Task: estimate the rev-vdW-DF2 result for PtTiSe$_{4}$ (P2$_{1}$/m).
Answer: heat of formation -0.7 eV/atom

Task: estimate the DFT-PBE result for InY$_{2}$ScO$_{6}$ (R3).
Answer: heat of formation -3.0 eV/atom

Task: estimate the DFT-PBE result for GaPd$_{2}$ (P$\bar{6}$2m) (remark: doubtful: it includes the strain energy of another functional's geometry).
Answer: heat of formation -0.6 eV/atom
Measurements on GaPd2 (Pnma) find a formation enthalpy of -193.2 kJ/mol (powder, direct synthesis calorimetry).

Q: What does SevenNet-l3i5 (machine-learned potential) give for Co$_{2}$LaAs$_{2}$ (I4/mmm)?
A: The heat of formation is -0.8 eV/atom.